Simulation summary

| Crystal | Space group | System | Theory | Remark | Result | experiment |
|---|---|---|---|---|---|---|
| SnGeS4 | - | sheet, on the lattice of SnGeSe4 | HSE06 | - | calculated bandgap energy 1.9 eV | - |
| C4H6O2 | P2_1/c | - | evGW0@r2SCAN | - | calculated bandgap energy 9.3 eV | - |
| Sc3FeGa3Ge2 | P-62m | -2% (10-10) biaxial strain | r2SCAN | - | calculated bandgap energy 0.0 eV | - |
| Y4Hf3 | I4/mmm | - | HSE06 | doubtful: the average over energy may be far from the value at the Fermi level itself, and can even change the other way | DOS near EF (about ±0.2 eV) 0.973 states/eV per atom | - |
| Pb2Zn3S2Se3 | Imm2 | - | r2SCAN | - | enthalpy of formation -0.7 eV atom⁻¹ | - |
| ZnAs2 | I4122 | - | RPA@r2SCAN | - | enthalpy of formation -0.2 eV atom⁻¹ | ZnAs2 (P21/c): formation enthalpy = -7.6 kcal/mol, or -0.11 eV/atom (298 K) |
| RhPdP | P4/nmm | - | r2SCAN | - | V/N 14 Å^3/atom | - |
| Hg7Se5Te2 | R3m | - | MACE-MPA-0 (machine-learned potential) | - | V/N 33 Å^3/atom | - |
| LiLa2AgO2S2 | P-4m2 | - | SevenNet-l3i5 (machine-learned potential) | - | enthalpy of formation -2.3 eV atom⁻¹ | - |
| Mo3Se2S2 | C2/m | - | PET-OMat-S (machine-learned potential) | - | G_Hill 70.34 GPa; aggregate Young's modulus Y (VRH) 172.4 GPa; Poisson's ratio from the Hill-averaged bulk and shear moduli 0.225; vL (polycrystal) 5.384 km s⁻¹; polycrystalline shear wave velocity 3.206 km s⁻¹; Debye temperature derived from elastic moduli 405.7 K | - |
| BaSr4Sc | Amm2 | - | optB88-vdW | - | V/N 48 Å^3/atom | - |
| La4Ru4AlGa | C2 | +2.4% (100) biaxial strain | LDA | - | DOS near EF (about ±0.2 eV) 0.493 states/eV per atom | - |
| HgSb2SeSCl2 | Cm | -1% (100) biaxial strain | PET-OMat-S (machine-learned potential) | doubtful: it relaxed to a cell whose proportions differ from the given one's by over 8% | energy difference ΔE with respect to the unstrained lattice 0.454 meV/atom; direction-averaged in-plane stress σip (positive for tension) -0.247 GPa | - |
| HfTiSnS6 | R-3 | - | HSE06+D3 | - | lattice parameter along the a axis 6.175 Å; lattice parameter c 36.17 Å; ρ 4.483 g/cc; average nearest-neighbor distance ⟨dNN⟩ 2.490 Å; minimum first-shell coordination distance d_min of S 2.439 Å; first-shell S bond distance (max.) 2.553 Å | - |
| NbIrCuAl | P4_2/mmc | - | r2SCAN | - | enthalpy of formation -0.4 eV atom⁻¹ | - |
| CaSn2 | R-3m | - | r2SCAN | - | enthalpy of formation -0.5 eV atom⁻¹ | - |
| CaHgGe | P6_3mc | - | PET-MAD-S 1.6 (machine-learned potential) | - | K0 54 GPa | - |
| carbon dioxide | Pnma | - | HSE06+D3 | - | V/N 15 Å^3/atom | CO2 (Pa-3): volume = 14.82 Å³/atom (150 K, diffraction) |
| HfZrCu2Ga2 | P-6m2 | ε_[0001] = +1%, uniaxial | HSE06 | - | calculated bandgap energy 0.0 eV | - |
| C10H18Br2N4S2Sn | P-1 | under an applied pressure of 3 GPa | r2SCAN+D3(BJ) | doubtful: the cells may differ in a second way, such as a distortion that only some of them made, so their differences needn't come from the stated change; without LO-TO splitting | highest Γ-point phonon frequency 3414 cm-1 | - |
| Zr4NiGaN2 | P-6m2 | +1.5% biaxial strain in the (0001) plane | PBEsol | - | calculated bandgap energy 0.0 eV | - |
| α-trilithium nitride | - | - | PBEsol | - | directionally averaged hole effective mass (harmonic mean) 1.348 m₀ | - |
| LaAuSb | P6_3/mmc | - | r2SCAN | - | V/N 27 Å^3/atom | volume = 26.13 Å³/atom (295 K, diffraction) |
| BaOsGeO6 | P312 | +2.4% shear strain between [1-100] and [11-20] | PBEsol | - | energy difference ΔE with respect to the unstrained lattice 1.270 meV/atom; τ 1.190 GPa | - |